| Compound | Space group | Case | Functional | Remark | Result | experiment |
|---|---|---|---|---|---|---|
| SrZn5 | P6/mmm | - | DFT (PBEsol) | - | enthalpy of formation -0.21 eV per atom | - |
| Pb2HfSnO6 | P4/mmm | - | SevenNet-0 (machine-learned potential) | - | enthalpy of formation -2.00 eV per atom | - |
| InGa2N3 | P3m1 | -1% biaxial strain in the (0001) plane | DFT (PBEsol) | - | perpendicular strain ε$_⊥$ along the (0001) normal 0.557 % | - |
| La2SSe2 | P-6m2 | -0.5% biaxial strain in the (10-10) plane | DFT-LDA | - | energy relative to the unstrained structure 0.409 meV atom⁻¹; average in-plane stress (tensile positive) -0.345 GPa | - |
| Ga$_2$PSb | R3m, no. 160 | - | DFT (PBEsol) | - | density of states N(E) averaged over approximately E$_F$ ± 0.2 eV 0.051 states/eV per atom | - |
| Sr$_2$OI$_2$ | Cmmm, no. 65 | - | SevenNet-0+D3(BJ) (machine-learned potential) | - | Hill shear modulus 15.15 GPa; isotropic Young's modulus in the Voigt–Reuss–Hill (VRH) scheme 39.46 GPa; Poisson's ratio (Hill) 0.302; longitudinal wave velocity of the polycrystalline aggregate 3.297 km s⁻¹; transverse sound velocity v$_t$ of the polycrystalline aggregate 1.755 km s⁻¹; Debye temperature from elastic wave velocities 187.8 K | - |
| MoRe$_2$S$_5$Se | - | free-standing 2D crystal | HSE06@PBE | doubtful | E$_{vac}$ − E$_{CBM}$ 4.19 eV | - |
| TiMg$_2$SiO$_6$ | R$\bar{3}$, no. 148 | 0% unlike-species pairs, R$\bar{3}$ ordering | SevenNet-0 (machine-learned potential) | - | average volume per atom 9.8 Å³ per atom | - |
| VCrBa$_2$S$_6$ | P$\bar{3}$m1, no. 164 | - | PET-OMat-S (machine-learned potential) | without LO-TO splitting | highest Γ-point phonon frequency 343 1/cm | - |
| BaCaCr2O6 | P4/mmm | - | r2SCAN meta-GGA | not the ground state | density of states N(E) averaged over approximately E$_F$ ± 0.2 eV 0.660 states/eV per atom; spin polarisation near the Fermi level 100 %; max. atomic spin moment m$_s$ 1.997 μ_B | - |
| Li$_4$AsH | I4$_1$/a, no. 88 | -1.5% axial strain in the [001] direction | DFT (PBEsol) | - | hole effective mass (harmonic mean over directions) 1.028 m₀; energy relative to the unstrained structure 0.631 meV atom⁻¹; uniaxial tensile stress (negative in compression) -0.914 GPa | - |
| MoW$_2$GeSi$_5$ | Cm, no. 8 | (001) plane strained biaxially by +1.5% | DFT-LDA | doubtful | density of states N(E) averaged over approximately E$_F$ ± 0.2 eV 0.114 states/eV per atom | - |
| Pb2MgF6 | P-3m1 | - | HSE06@PBE | - | theoretical lowest direct band-gap energy E$_{dir}$ 6.108 eV | - |
| SnCdS$_2$ | P4mm, no. 99 | - | MS2 | doubtful | density of states N(E) averaged over approximately E$_F$ ± 0.2 eV 0.094 states/eV per atom | - |
| Hf$_3$Sn$_3$N$_8$ | Imm2, no. 44 | cell parameters taken from Sn$_3$Ge$_3$N$_8$ | DFT (PBEsol) | - | average nearest-neighbor distance 2.015 Å; d$_{avg}$ (Hf site to first-shell neighbours) 2.072 Å | - |
| AlGa$_2$P$_3$ | I$\bar{4}$m2, no. 119 | (110) plane strained biaxially by +2% | HSE06@PBE | - | theoretical lowest direct band-gap energy E$_{dir}$ 2.510 eV | - |
| AlInAsP | Pmm2, no. 25 | - | DFT (PBEsol) | - | average volume per atom 24.4 Å³ per atom | - |
| GaInLu$_2$O$_6$ | P$\bar{3}$m1, no. 164 | - | DFT (PBE) | - | average volume per atom 13.5 Å³ per atom | - |
| Sn$_2$PbSrO$_6$ | I$\bar{4}$2m, no. 121 | - | PBE+D3(BJ) | - | theoretical lowest direct band-gap energy E$_{dir}$ 1.743 eV | - |
| wurtzite MgTe | - | (11$\bar{2}$0) plane strained biaxially by +0.8% | DFT (PBE) | - | perpendicular strain ε$_⊥$ along the (11$\bar{2}$0) normal -0.765 % | - |
| berndtite (SnS$_2$) | P$\bar{3}$m1, no. 164 | shear strain of +3.6% between the [1$\bar{1}$00] and [0001] directions | PBE+D3(BJ) | - | average nearest-neighbor distance 2.576 Å; minimum first-shell coordination distance d$_{min}$ of S 2.576 Å; maximum distance from S to its first-shell neighbors 2.588 Å | - |
| SnAgNi$_2$ | Fm$\bar{3}$m, no. 225 | cell parameters taken from Ni$_2$MnSn | WC | - | net magnetization 0.00 μB/atom | - |
| spinel Ga$_2$CdO$_4$ | Fd$\bar{3}$m, no. 227 | - | RPBE | - | average volume per atom 12.2 Å³ per atom | - |
| AuCl | P6$_3$mc, no. 186 | - | DFT (PBE) | doubtful: it relaxed to a cell whose proportions differ from the given one's by over 8%; without LO-TO splitting | highest Γ-point phonon frequency 288 1/cm | - |
| Hf$_3$Si$_3$N$_8$ | R3, no. 146 | - | DFT (PBE) | - | theoretical E$_g$ 2.77 eV | - |
| Ag5NiSn2 | Pmmn | +0.8% biaxial strain in the (100) plane | DFT (PBEsol) | - | average volume per atom 17.3 Å³ per atom | - |
| Ni$_2$Pd$_3$PtSi$_3$ | Amm2, no. 38 | +1% axial strain in the [100] direction | DFT (PBEsol) | - | average volume per atom 13.0 Å³ per atom | - |
| alpha-AlLiO$_2$ | R$\bar{3}$m, no. 166 | pressure: 3 GPa | DFT (PBE) | - | (V − V$_0$)/V$_0$ -2.074 % | - |
| ZrGeSi$_2$N$_4$O$_2$ | P1, no. 1 | - | LAK | - | hole effective mass (harmonic mean over directions) 3.021 m₀ | - |
| hexagonal diamond Si | P6$_3$/mmc, no. 194 | (10$\bar{1}$0) plane strained biaxially by +1% | DFT-LDA | - | average volume per atom 19.9 Å³ per atom | unstrained Si (Fd-3m): volume = 20.02 Å³/atom (300 K, diffraction) |
| TlMgCa$_6$ | R$\bar{3}$m, no. 166 | (0001) plane strained biaxially by -3% | DFT (PBEsol) | - | density of states N(E) averaged over approximately E$_F$ ± 0.2 eV 0.829 states/eV per atom; energy relative to the unstrained structure 11.67 meV atom⁻¹; average in-plane stress (tensile positive) -1.842 GPa | - |
| NiPdGe | P3m1, no. 156 | (0001) plane strained biaxially by +0.8% | MACE-MPA-0 (machine-learned potential) | - | average volume per atom 14.3 Å³ per atom | - |